Crystal  Space group  System  Theory  Remark  Result  experimental value
Y6AlSn  P4/mmm  -  r2SCAN meta-GGA  -  density 5.077 g/cm³; mean distance to the nearest neighbour 3.378 Å; lattice constant a 4.805 Å; lattice constant c 9.620 Å; mean distance from the Y site to its 12 nearest neighbours 3.399 Å  -
FeGa2Te4  P-42m  -3.6% uniaxial strain along [001]  PET-OMat-S (machine-learned potential)  not the ground state  lowest optical phonon at the zone centre (negative if imaginary) 55.75 cm⁻¹  -
YAu3P  I4mm  -  DFT (PBEsol)  without LO-TO splitting  highest zone-center phonon 352 cm-1  -
cubic Lu₂Se₇Zr₂  Fd3̄m  -  SevenNet-l3i5 (machine-learned potential)  -  formation energy -1.3 eV/atom  -
tetragonal InKS₂  I4̄m2  -  DFT (PBEsol)  -  volume 25 Å³/atom  InKS2 (C2/c): volume 27.91 Å³/atom (diffraction)
tetragonal CsFH₂KNa  I4mm  -  DFT (PBEsol)  -  mean electronic relative permittivity 2.631; long-wavelength refractive index (mean over directions) 1.622; birefringence (extraordinary less ordinary index) -0.013  -
monoclinic MoReS₆Ti  Cm  -  r²SCAN+D3(BJ)  -  volume 18 Å³/atom  -
tetragonal C₄GePb₂Si₃  I4̄m2  -  r2SCAN meta-GGA  -  volume 15 Å³/atom  -